| compound | space group | case | theory | remark | calculated lowest direct bandgap [eV] | experimental value |
|---|---|---|---|---|---|---|
| Al2Ga2Sc3LuO12 | R3, no. 146 | uniaxial [0001] strain of +2.4%, laterally clamped | r2SCANh | - | 5.688 | - |
| SnZr2Ba3O9 | P4/mmm, no. 123 | P = 4 GPa | PBE | - | 2.936 | - |
| GaCuSSe | Pmm2, no. 25 | - | WC | doubtful: the gap is so narrow that the bands may be crossed or inverted | 0.087 | GaCuSSe (I-42d): optical gap 1.92 eV (absorption) |
| wurtzite gallium(III) nitride | P63mc, no. 186 | biaxially strained by -1.5% in the (0001) plane | PBE0@PBE | - | 3.677 | unstrained GaN (hexagonal, P63mc): band gap 3.45 eV |
| ordered Ge0.1875Si0.8125 | Cm, no. 8 | +2% uniaxial deformation along [100] | r2SCAN | - | 0.748 | - |
| AgO4I | I-42m, no. 121 | biaxially strained by +1% in the (001) plane | PBE+D3(BJ) | - | 0.702 | - |
| rutile germanium oxide | - | P = 5 GPa | r2SCANh | - | 3.565 | GeO2 (rutile, P42/mnm) at ambient pressure: band gap 4.68 eV (10 K, optical absorption) |
| 2H-zinc(II) sulfide | - | - | GW (G₀W₀@PBE) | - | 3.400 | band gap 3.91 eV (2H, 2 K, gap at Gamma) |
| ordered ZrS0.25Se1.75 | - | free-standing 2D crystal, -1.5% in-plane biaxial strain | HSE06@PBE | - | 1.248 | - |
| In2GeSiO7 | Cm, no. 8 | biaxially strained by +1% in the (010) plane | RPBE+D3 | - | 2.631 | - |
| Heusler SnTiRu2 | Fm-3m, no. 225 | - | r2SCAN | - | 0.250 | - |
| ordered AgAl0.5Ga0.5S2 | I-4, no. 82 | - | PBE0@PBE | - | 3.266 | - |
| barium monoselenide (BaSe) | Fm-3m, no. 225 | in the unit cell of BaS | HSE06@PBE | - | 2.781 | unstrained BaSe (NaCl type, Fm-3m): smallest direct gap 3.66 eV (single crystal, 2 K, direct gap at X point) |
| ZnPbSe2 | R3m, no. 160 | - | PBEsol | - | 1.353 | - |
| Ga3AsP2O12 | C2, no. 5 | - | LDA | - | 3.885 | - |
| BiGaO3 | R-3c, no. 167 | - | HSE06@PBE | - | 3.710 | - |
| ordered Ba0.5Sr0.5HfO3 | P4/mmm, no. 123 | - | RPBE | - | 3.836 | - |
| MgZn3O4 | P3m1 | +2% biaxial strain in the (0001) plane, other dimensions held | HSE06@PBE | - | 2.902 | Mg0.25Zn0.75O (alloy, wurtzite, P63mc): band gap 3.8 eV (film, 300 K, optical absorption) |
| molybdenum(IV) sulfide (MoS2) | - | free-standing 2D crystal | HSE06@PBE | - | 2.155 | - |
| antimony tritelluride (Sb2Te3) | R-3m, no. 166 | P = 4 GPa | PBE0 | - | 0.306 | - |
| ordered Si0.5Ge2.5N4 | Cc, no. 9 | biaxially strained by -1.6% in the (001) plane | HSE06 | - | 4.636 | - |
| BiBa3Na3P2 | P-6, no. 174 | [0001]–[11-20] shear strain: +5.4% | HSE06@PBE | - | 1.113 | - |
| ordered W0.5Mo0.5SeTe | P3m1, no. 156 | [11-20]–[0001] shear strain: +4.5% | HSE06@PBE | - | 1.762 | - |
| ordered Hf0.25Zr0.75O2 | Pmm2, no. 25 | biaxially strained by +1% in the (010) plane | HSE06@PBE | - | 6.209 | - |